Simulation summary

Formula & Space group & System & observed & Method & Remark & Result \\
\hline
HgZn$_3$S$_2$Se$_2$ & Pmm2 & - & - & DFT-LDA & - & energy of formation -0.65 eV per atom \\
TiNb$_3$C$_2$ & P3m1 & - & - & DFT (PBEsol) & - & density of states within about 0.2 eV of the Fermi level 0.753 states/eV per atom; Drude plasma energy (mean over directions) 3.035 eV; Drude plasma energy (in the basal plane) 3.180 eV; Drude plasma energy (along c) 2.721 eV; resistivity times mean free path, ρλ (mean over directions) 14.01 10⁻¹⁶ Ω m²; resistivity times mean free path, ρλ (in the basal plane) 12.88 10⁻¹⁶ Ω m² \\
Ti$_4$V$_2$CN$_5$ & P3m1 & - & - & mBEEF & - & density of states within about 0.4 eV of the Fermi level 0.425 states/eV per atom \\
MnFeAgAl$_3$ & I4/mmm & - & - & HSE06 hybrid DFT & - & net moment 0.95 μB per atom \\
In$_2$Ga$_2$As$_3$P & R3m & - & - & r2SCAN meta-GGA & - & density 5.130 g/cm³; mean distance to the nearest neighbour 2.469 Å; lattice constant a 4.122 Å; lattice constant c 41.23 Å; mean distance from P to its nearest neighbour 2.315 Å; mean distance from As to its nearest neighbour 2.407 Å \\
VIr$_5$ & P4/mmm & - & - & MACE-MPA-0 (machine-learned potential) & - & bulk modulus 358 GPa \\
MgScCu & P-62m & on the lattice of MgScRh & - & vdW-DF3-opt1 & - & density of states within about 0.2 eV of the Fermi level 0.963 states/eV per atom \\
Ga$_6$Sb$_5$N & P31m & - & - & DFT (PBEsol) & - & volume 24.7 Å³ per atom \\
CdZn$_3$Se$_3$Te & P3m1 & +0.75% uniaxial strain along [11-20] & - & Stillinger-Weber (force field) & without LO-TO splitting & top optical phonon 322 cm⁻¹ \\
GaAl$_2$P$_3$ & Imm2 & at 4 GPa & - & r2SCAN meta-GGA & - & longest distance from P to its first shell of neighbours 2.336 Å; change in volume -3.991 % \\
ordered Rb$_{0.8}$Li$_{0.2}$I & R-3m & - & - & DFT (PBEsol) & - & volume 43.3 Å³ per atom \\
Hf6N2O & P-31m & at 5 GPa & - & MACE-MPA-0 (machine-learned potential) & without LO-TO splitting & top optical phonon 495 cm⁻¹ \\
InFeF6 & P-1 & - & - & r²SCAN+rVV10 & doubtful & hole mass (harmonic mean over directions) 2.366 m_e \\
Li2Bi2O2SSe & P4mm & - & - & rVV10 & - & elastic constant C33 84.95 GPa; elastic constant C44 22.72 GPa; Poisson's ratio (Hill average) 0.294; longitudinal speed of sound in a polycrystal 3.973 km/s; transverse speed of sound in a polycrystal 2.145 km/s; elastic Debye temperature 273.6 K \\
Sr$_2$BN$_2$Br & R-3m & - & - & HSE06 hybrid DFT & - & computed band gap 3.40 eV \\
Cd$_4$SSe$_2$Te & R3m & - & - & Stillinger-Weber (force field) & - & elastic constant C44 26.91 GPa; Poisson's ratio (Hill average) 0.266; longitudinal speed of sound in a polycrystal 3.974 km/s; transverse speed of sound in a polycrystal 2.246 km/s; elastic Debye temperature 243.8 K \\
CuGa$_3$As$_2$Se$_2$ & P-4m2 & - & - & HSE06 hybrid DFT & - & volume 22.6 Å³ per atom \\
Zr$_4$PtCu & I422 & - & - & PET-OMAD-S (machine-learned potential) & - & lowest optical phonon at the zone centre (negative if imaginary) 80.79 cm⁻¹ \\
K$_2$HgSiSSe$_3$ & Cm & - & - & r2SCAN meta-GGA & - & mean electron mass 0.21 electron masses \\
SnGe$_5$S$_2$Te$_4$ & Cm & -1% uniaxial strain along [100] & - & r2SCAN meta-GGA & - & computed band gap 0.56 eV \\
TaNbMoNi & F-43m & on the lattice of TaNbMoRh & - & DFT (PBEsol) & - & density of states within about 0.2 eV of the Fermi level 1.167 states/eV per atom; mean Fermi velocity 3.062 10⁵ m/s; largest spin moment on one atom 0.000 μB; Drude plasma energy (mean over directions) 5.377 eV; resistivity times mean free path, ρλ (mean over directions) 6.677 10⁻¹⁶ Ω m² \\
Pt & R-3m & - & Pt (Fm-3m): volume 15.09 Å³/atom (diffraction) & DFT (PBEsol) & - & volume 15.1 Å³ per atom \\
anti-Ruddlesden-Popper Ca$_4$Sb$_2$O & - & - & - & HSEsol & - & computed smallest direct gap 1.843 eV \\
Mg$_2$Zn$_3$STe$_4$ & R3m & +0.5% biaxial strain in the (11-20) plane & - & r2SCAN meta-GGA & - & lattice constant a 4.322 Å; lattice constant c 53.09 Å; density 4.586 g/cm³; mean distance to the nearest neighbour 2.601 Å; shortest distance from S to its first shell of neighbours 2.457 Å; longest distance from S to its first shell of neighbours 2.580 Å \\